Experimentally, unstrained PtTi3 (Pm-3n) has a band gap of 0 eV (a metal, no gap). A15 PtTi$_{3}$ (ε$_{biax}$ = -2% in the (111) plane) was studied in HSE06, where its theoretical electronic band gap equals 0.0 eV. Ga$_{2}$Br$_{4}$ICl (Cm) was studied in HSE06+D3, where its D$_{calc}$ equals 4.386 g/cm³, its mean nearest-neighbor separation equals 2.509 angstrom, its cell parameter a equals 6.480 angstrom, its lattice parameter b equals 11.22 angstrom, its c-axis lattice parameter equals 6.840 angstrom and its lattice parameter β (conventional cell) equals 108.9 °. Within SevenNet-0 (machine-learned potential), NaBaNb2O6 (P4/mmm) is found to have an enthalpy of formation of -2.6 eV per atom. BiInLu$_{2}$O$_{6}$ (R3) was studied in HSE06, where its electron effective mass m* equals 0.83 mₑ. Within r²SCAN, HgHfCl6 (R-3) (+4.5% uniaxial strain along [0001]) is found to have a cell parameter a of 6.282 angstrom, a c-axis lattice parameter of 18.32 angstrom, a D$_{calc}$ of 4.709 g/cm³, a mean nearest-neighbor separation of 2.493 angstrom, a shortest Cl–neighbor distance in the first coordination shell of 2.463 angstrom and a longest Cl–X distance (X = first-shell neighbor) of 2.703 angstrom. Within r²SCAN, AlNiGe (F-43m) (under 8 GPa) is found to have a cell parameter a of 5.494 angstrom, a D$_{calc}$ of 6.340 g/cm³, a mean nearest-neighbor separation of 2.379 angstrom, a shortest Al–neighbor distance in the first coordination shell of 2.379 angstrom, a longest Al–X distance (X = first-shell neighbor) of 2.379 angstrom and a volume change of -5.074 %. ZnTi$_{2}$Ge$_{3}$ (Amm2) (ε$_{biax}$ = -1% in the (100) plane) was studied in PET-OMAD-S (machine-learned potential), where its softest optical mode frequency at q = 0 (negative if unstable) equals 89.56 cm^-1. Within SevenNet-l3i5 (machine-learned potential), NiCoPd$_{2}$ (C2/m) is found to have a modulus of rigidity (Hill average) of 64.98 GPa, a Hill-averaged Young's modulus of 173.0 GPa, a Poisson's ratio (Voigt–Reuss–Hill average) of 0.331, a longitudinal sound velocity v$_{l}$ (polycrystalline) of 5.039 km s⁻¹, a shear sound speed (polycrystalline) of 2.532 km s⁻¹ and a θ$_{D}$^el of 354.8 K. AlGa$_{2}$InAs$_{4}$ (Amm2) (-2% [100] uniaxial strain) was studied in HSE06, where its average volume per atom equals 24 A^3/atom. wolframite-type scandium orthotantalate (+1% [100] uniaxial strain) was studied in HSE06+BSE, where its binding energy E$_{b}$ of the lowest-energy direct exciton equals 0.674 eV, its lowest bright exciton energy equals 5.264 eV and its n$_{BSE}$(589 nm) equals 2.267. LuScCCl2 (P2/m) was studied in SevenNet-l3i5+D3(BJ) (machine-learned potential), where its modulus of rigidity (Hill average) equals 20.99 GPa, its Hill-averaged Young's modulus equals 53.10 GPa, its maximum zone-centre phonon frequency ω$_{max}$ of the modelled cell equals 603.4 cm^-1, its excess enthalpy over a mechanical mixture of R-3m Lu$_{2}$CCl$_{2}$ and R-3m Sc$_{2}$CCl$_{2}$ equals 4.383 meV atom⁻¹ and its Poisson's ratio (Voigt–Reuss–Hill average) equals 0.265. Within HSE06+BSE, GaAl3N4 (C2/m) (-1.5% biaxial strain in the (001) plane, other dimensions held) is found to have a n$_{BSE}$(589 nm) of 2.372. Within WC, V$_{2}$ScB$_{6}$ (P6/mmm) is found to have an average DOS within approximately ±0.2 eV of the Fermi level of 0.311 states/eV per atom. Within r²SCAN, PdAuIn2 (P-3m1) (+3% biaxial strain in the (0001) plane) is found to have a cell parameter a of 4.357 angstrom, a c-axis lattice parameter of 5.387 angstrom, a D$_{calc}$ of 9.994 g/cm³, a mean nearest-neighbor separation of 2.748 angstrom, a shortest In–neighbor distance in the first coordination shell of 2.801 angstrom and a longest In–X distance (X = first-shell neighbor) of 2.909 angstrom. Within vdW-DF3-opt2, Nb$_{2}$Ti$_{6}$CN (Fm-3m) is found to have an average DOS within approximately ±0.4 eV of the Fermi level of 0.801 states/eV per atom and an excess enthalpy over a mechanical mixture of Pm-3m Ti$_{3}$NbN and Pm-3m Ti$_{3}$NbC of -7.724 meV atom⁻¹. When KBr (Fm-3m) is measured, the bulk modulus is 14.8 GPa (rocksalt, 293 K). Within PBEsol, rock-salt potassium bromide (Fm-3m) is found to have a bulk elastic modulus of 16 GPa. AlCuNi$_{2}$ (Fm-3m) was studied in PBEsol, where its softest optical mode frequency at q = 0 (negative if unstable) equals 193.7 cm^-1. In the lab, GaP (F-43m) shows a refractive index of 3.3 (at 1-2 THz). In the lab, GaP (cubic, F-43m) shows an electronic permittivity of 9.1. wurtzite GaP (P63mc) was studied in r2SCAN+D3(BJ)-ATM, where its direction-averaged optical dielectric constant equals 9.202 and its polarization-averaged long-wavelength refractive index equals 3.033. Cs$_{3}$SeO$_{4}$H (P-43m) was studied in PBEsol+D3, where its direction-averaged hole mass m$_{h}$ (harmonic mean) equals 0.531 mₑ, its modulus of rigidity (Hill average) equals 11.74 GPa, its Hill-averaged Young's modulus equals 30.54 GPa, its single-crystal elastic constant C11 equals 40.61 GPa and its single-crystal elastic constant C12 equals 18.05 GPa. Sc$_{3}$S$_{2}$ (R-3m) was studied in M11-L, where its average DOS within approximately ±0.2 eV of the Fermi level equals 0.555 states/eV per atom. RbYSe2 (R-3m) was studied in r²SCAN, where its theoretical lowest direct bandgap equals 3.123 eV. Within PET-OMat-S (machine-learned potential), AlNi$_{4}$Co$_{2}$Ge$_{5}$ (I4/mmm) is found to have a softest optical mode frequency at q = 0 (negative if unstable) of 45.37 cm^-1. Within HISS, full-Heusler GaRu$_{2}$Nb is found to have a softest optical mode frequency at q = 0 (negative if unstable) of 209.3 cm^-1. GeB2ZrS3O3 (P1) was studied in PBEsol (remark: without LO-TO splitting), where its maximum zone-center phonon frequency (no LO-TO splitting) equals 1298 cm^-1.